DFT (r2SCAN) run on Al5InP2As4 (P3m1), uniaxial strain ∥ [1-100]: -1% finished: atomic volume = 22.8 A^3/atom
DFT (r2SCAN) run on Sr3Ga2As4 (C2/c), -0.8% equibiaxial strain in (100) finished: atomic volume = 26.8 A^3/atom
DFT (r2SCAN) run on B1-MoN (Fm-3m) finished: atomic volume = 10.1 A^3/atom; vs experimental value: MoN (P63mc): volume 10.01 Å³/atom (diffraction)
MACE-MPA-0 (machine-learned potential) run on Cd3GeO (Pm-3m) finished: atomic volume = 19.5 A^3/atom
SevenNet-l3i5 (machine-learned potential) run on ordered Sn0.2Ge0.8Se (C2/m) finished: atomic volume = 23.9 A^3/atom
hybrid DFT (HSE06) run on AlB4N5 (I-4), uniaxial strain ∥ [001]: +1.5% finished: atomic volume = 6.7 A^3/atom
DFT (r2SCAN) run on RhSnTe (P21/c), at p = 1.5 GPa finished: atomic volume = 22.3 A^3/atom
PET-OMat-S (machine-learned potential) run on C4H7BrINTe2 (Cc), at 9 GPa finished: atomic volume = 12.1 A^3/atom
HISS run on Ti4AlN3 (P63/mmc) finished: atomic volume = 11.0 A^3/atom; vs experimental value: volume 11.33 Å³/atom (diffraction)
SevenNet-l3i5 (machine-learned potential) run on ScY2GaN4 (Cmmm) finished: atomic volume = 13.1 A^3/atom
DFT (PBEsol) run on Cr4Ge2CN (P-3m1), spin polarisation off finished: atomic volume = 10.8 A^3/atom
DFT (PBEsol) run on Ta3O8 (Pmma), uniaxial strain ∥ [010]: +0.75% finished: atomic volume = 13.5 A^3/atom; vs experimental value: unstrained Ta3O8 (Pmma): volume 13.02 Å³/atom (diffraction)
DFT (r2SCAN) run on BeGa2SiN4 (I-42m) finished: atomic volume = 9.8 A^3/atom
DFT (r2SCAN) run on Au2MgZn (P4/mmm) finished: atomic volume = 16.5 A^3/atom
SOGGA11 run on Cu2ZnGeSTe3 (Amm2), at p = 1.5 GPa (remark: doubtful: it relaxed to a cell whose proportions differ from the given one's by over 8%) finished: atomic volume = 24.0 A^3/atom
BEEF-vdW run on ordered SnTe0.5Se0.5 (P-6m2) finished: atomic volume = 31.9 A^3/atom
DFT-LDA run on CO2 (P42/mnm), at p = 2 GPa finished: atomic volume = 11.1 A^3/atom; vs experimental value: CO2 (Pa-3) at ambient pressure: volume 14.82 Å³/atom (150 K, diffraction)
PET-OMat-S+D3(BJ) (machine-learned potential) run on CISb (Pmmn) (remark: doubtful: it relaxed to a cell whose proportions differ from the given one's by over 8%) finished: atomic volume = 33.2 A^3/atom
ADP (force field) run on Nb, -1.6% equibiaxial strain in (110) finished: atomic volume = 17.5 A^3/atom; vs experimental value: unstrained Nb (Im-3m): volume 17.98 Å³/atom (diffraction)
DFT (PBEsol) run on SrMoAsO2 (P4/mmm) finished: atomic volume = 16.2 A^3/atom
SevenNet-0 (machine-learned potential) run on Cs3RhF6 (C2/m), uniaxial strain ∥ [010]: -1% finished: atomic volume = 22.2 A^3/atom
TPSS run on TiNi4Al5 (P4/mmm), -2% equibiaxial strain in (001) finished: atomic volume = 12.5 A^3/atom
MACE-MPA-0 (machine-learned potential) run on SrCaSiO4 (Cmcm) finished: atomic volume = 11.7 A^3/atom; vs experimental value: SrCaSiO4 (Pna21): volume 13.21 Å³/atom (diffraction)
DFT (r2SCAN) run on RaAs2O6 (P-31m) finished: atomic volume = 14.1 A^3/atom
MACE-MPA-0 (machine-learned potential) run on Hf3Mo2C2N3 (R3m) finished: atomic volume = 11.3 A^3/atom
DFT-LDA run on MgPbSnS3 (P3m1) finished: atomic volume = 21.7 A^3/atom
DFT (r2SCAN) run on rutile GeO2 (P42/mnm) finished: atomic volume = 9.3 A^3/atom; vs experimental value: volume 9.21 Å³/atom (diffraction)
EAM (force field) run on Fe3Co3Pt2Ni2 (Pm) (remark: doubtful: it relaxed to a cell whose proportions differ from the given one's by over 8%) finished: atomic volume = 11.5 A^3/atom
DFT (PBEsol) run on Al5Sb3Te3 (Pmm2) finished: atomic volume = 30.3 A^3/atom
DFT-LDA run on Cs2ScRuO6 (Fm-3m) finished: atomic volume = 13.3 A^3/atom
DFT (r2SCAN) run on Mn4Co2PdNi (Amm2) finished: atomic volume = 12.7 A^3/atom
DFT-LDA run on FePt2Zn (P4/mmm), +2.4% biaxial strain in the (001) plane finished: atomic volume = 13.5 A^3/atom